Computed values

KNbS2 (P63/mmc) | r2SCANh | theoretical minimum direct energy gap: 1.74 eV | density: 4.07 g/cm^3 | energy above the convex hull of competing phases: -5 meV/atom
BaSbO$_3$ (I4/m, #87) | DFT-HSE06 | theoretical minimum direct energy gap: 2.73 eV; vs experiment: BaSbO3 (breathing-distorted cubic perovskite, Fm-3m): smallest direct gap = 2.54 eV (powder, 300 K, diffuse reflectance spectroscopy)
K$_2$LiCoH$_6$ (Pnnm, #58) | DFT-HSE06 | theoretical minimum direct energy gap: 4.77 eV
K3Bi3Ti4V2O18 (P2) | DFT-HSE06 | theoretical minimum direct energy gap: 3.41 eV
Hg2SiSe4 (I-42m) | DFT-HSE06 | theoretical minimum direct energy gap: 1.67 eV
CuAuSe$_3$S (P2$_1$/m, #11) | DFT-HSE06 | theoretical minimum direct energy gap: 1.13 eV | theoretical E$_g$^SOC: 0.56 eV
RuC$_2$O$_2$F$_2$ (Cmce, #64) | DFT-HSE06 | theoretical minimum direct energy gap: 3.25 eV
tin(II) tetrafluoroborate (I$\bar{4}$, #82) | HSE06+D3 | theoretical minimum direct energy gap: 6.88 eV | density: 3.33 g/cm^3 | energy above the convex hull of competing phases: 9 meV/atom
I3Li2Rb (Imm2) | DFT-HSE06 | theoretical minimum direct energy gap: 4.74 eV
LuCrO3 (Pnma) | r2SCAN+U | theoretical minimum direct energy gap: 3.05 eV
Sn$_{17}$Ge$_6$ (I$\bar{4}$3m, #217) | DFT-HSE06 | theoretical minimum direct energy gap: 1.32 eV
CsDySb2Te5 (Pnma) | DFT-HSE06 (remark: 4f levels left out) | theoretical minimum direct energy gap: 0.92 eV
HgAlSbTe (Pmm2, #25) | DFT-HSE06 | theoretical minimum direct energy gap: 0.30 eV
pyrite-type MgTe2 (Pa-3) | HSEsol | theoretical minimum direct energy gap: 1.81 eV | theoretical E$_g$^SOC: 1.71 eV | density: 5.43 g/cm^3 | energy above the convex hull of competing phases: -45 meV/atom
Nb$_2$VO$_4$ (P1, #1) | r2SCAN+U | theoretical minimum direct energy gap: 0.60 eV
KTlS (Pnma, #62) | DFT-PBEsol | theoretical minimum direct energy gap: 1.67 eV